First-principles data

open-framework Si (Si24)
functional: BEEF-vdW
volume: 21.9 Å³ per atom
experimental value: Si (Fd-3m): volume 20.02 Å³/atom (298 K, diffraction)

VCr3B2 (vanadium chromium boride) in Fmm2
functional: r2SCAN
density: 6.641 g/cm³
mean distance to the nearest neighbour: 2.180 Å
lattice constant a: 4.292 Å
lattice constant b: 7.320 Å
lattice constant c: 7.276 Å
mean distance from Cr to its 15 nearest neighbours: 2.537 Å

Pb4CdSe2Te3 in R3m
functional: r2SCAN
lowest optical phonon at the zone centre (negative if imaginary): 27.97 cm⁻¹

Fe2BiSbO8 in Immm
functional: HSE06
remark: not the ground state
bulk modulus: 194 GPa